Simulation summary

PBEsol predicts that RuAl2 in I4/mmm (+0.75% uniaxial strain along [001]) has an E(ε) − E(0) of 0.522 meV per atom and a uniaxial stress (+ tensile, − compressive) of 1.613 GPa.
vdW-DF-cx predicts that Au2B in Pnnm has a N(E) within ~0.4 eV of EF of 0.329 states/eV per atom and a highest zone-center phonon frequency of the computed cell of 545.2 cm^-1.
PBEsol+SOC predicts that Fr2TlInI3Br in Pm has a calculated E_gap of 2.05 eV.
LDA predicts that CsI2 in C2/m (remark: without LO-TO splitting) has a maximum zone-center phonon frequency (no LO-TO splitting) of 165 cm^-1.
PET-OMAD-S (machine-learned potential) gives CdGaSbSe in R3m an average volume per atom of 28.3 Å³/atom.
When InFeO3 (P63/mmc) at ambient pressure is measured, the volume is 11.67 Å³/atom (296 K, diffraction). HSE06 predicts that hexagonal InFeO3 (under an applied pressure of 12 GPa) (remark: not the ground state) has an average volume per atom of 11.2 Å³/atom.
r2SCAN predicts that NbMoTe4 in P-6m2 has a N(E) within ~0.2 eV of EF of 0.523 states/eV per atom.
BEEF-vdW predicts that Hf2Ti3VN6 in P-3m1 has a N(E) within ~0.4 eV of EF of 0.537 states/eV per atom.
As measured, KAlO2 (cubic, Fd-3m) has a refractive index of 1.603 (single crystal, at 589 nm). PBEsol gives KAlO2 (potassium metaaluminate) in I-42d an average ε∞ of 2.760, an orientationally averaged refractive index in the long-wavelength limit of 1.661 and a ne − no of -0.006.
r2SCAN+D3(BJ) gives LiSe8 in C2/m a N(E) within ~0.4 eV of EF of 0.263 states/eV per atom.
PBEsol gives Cd2Sn2S3Se in Cm (remark: without LO-TO splitting) a maximum zone-center phonon frequency (no LO-TO splitting) of 277 cm^-1.
PBEsol gives BaSr3I4Br4 in Pm a direction-averaged hole mass mh (harmonic mean) of 0.795 m₀, a modulus of rigidity (Hill average) of 13.87 GPa, a polycrystalline Young's modulus (Hill) of 36.23 GPa, a highest zone-center phonon frequency of the computed cell of 132.5 cm^-1, an energy of mixing ΔE_mix (reference states: BaIBr and SrIBr, both in space group Pnma) of 3.321 meV per atom and a polycrystalline Poisson's ratio ν (Hill average) of 0.306.
PET-OMAD-S (machine-learned potential) predicts that Al7P3Bi2Sb2 in R3m has a bulk modulus B of 58 GPa.
v2-sregTM predicts that V2Mn3Al in P4/mmm (remark: doubtful) has a magnetic moment of 0.51 μB per atom.
PET-OMAD-S (machine-learned potential) gives TaNbCu3Ag3 in P4mm a modulus of rigidity (Hill average) of 43.06 GPa, a polycrystalline Young's modulus (Hill) of 118.2 GPa, an elastic constant C11 of 224.4 GPa, an elastic constant C12 of 95.36 GPa, an elastic constant C13 of 146.1 GPa and an elastic constant C33 of 165.4 GPa.
PET-MAD-S 1.6 (machine-learned potential) gives Na4AuCl3 in Pm-3m a polycrystalline P-wave velocity of 3.464 km s⁻¹, a polycrystalline shear wave velocity of 1.875 km s⁻¹ and a Debye temperature derived from elastic moduli of 218.2 K.
PET-OMat-S (machine-learned potential) predicts that Ti3RhPt2 in P4/mmm (remark: without LO-TO splitting) has a maximum zone-center phonon frequency (no LO-TO splitting) of 257 cm^-1.
PBE0 gives Li2SrCaSb2 in P-3m1 a calculated direct band gap of 2.340 eV.
Measurements on Ca2SiO4 (Pnma) find a volume of 13.72 Å³/atom (diffraction). r2SCAN gives gamma-Ca2SiO4 in Pnma an average volume per atom of 13.7 Å³/atom.
HSE06 gives In2Ga3P2Sb3 in R3m (on the lattice of In2Ga3P2As3) a calculated E_gap of 0.00 eV.
revM11 predicts that BaSiSe3 in C2/m has a calculated direct band gap of 7.977 eV.
r2SCAN gives CdZn3Te2Se2 in Amm2 an average volume per atom of 27.1 Å³/atom.
r2SCAN predicts that Li5Pt in P-62m has a heat of formation of -0.28 eV atom⁻¹.
In experiments on BaZr0.5Sn0.5O3 (alloy, Pm-3m), the band gap is 4.2 eV (UV-vis diffuse reflectance at room temperature). DD-PBE0 predicts that Ba2ZrSnO6 in I4/m has a calculated direct band gap of 6.586 eV.
HSE06 predicts that MnAuNi in I4mm (remark: not the ground state) has an average volume per atom of 14.8 Å³/atom.
HSE06 gives CuCd2GaSe4 in I-4 a lattice parameter along the a axis of 5.900 angstrom, a unit-cell edge length c of 11.66 angstrom, a calculated density of 5.516 g/cm^3, a ⟨dNN⟩ of 2.490 angstrom, a minimum first-shell distance around Ga of 2.431 angstrom and a largest Ga–ligand distance in the first coordination shell of 2.431 angstrom.
r2SCAN predicts that Ir2PdZn3 in Cmmm has an average volume per atom of 13.6 Å³/atom.
r2SCAN+D3(BJ) gives TiZr2S3Se3 in P3m1 an average volume per atom of 22.9 Å³/atom.
optB86b-vdW gives In4Se3S in R3m an effective mass of electrons of 0.09 m₀.
PBEsol gives La2YCd in P4/mmm (remark: doubtful: two programs disagree under PBEsol) an average volume per atom of 29.4 Å³/atom.
PBEsol+U gives MgZn4SeTe4 in R3m (under an applied pressure of 2 GPa) a calculated direct band gap of 1.030 eV.
r2SCAN+rVV10 gives Co2PdPt5 in I4/mmm a magnetic moment of 0.77 μB per atom.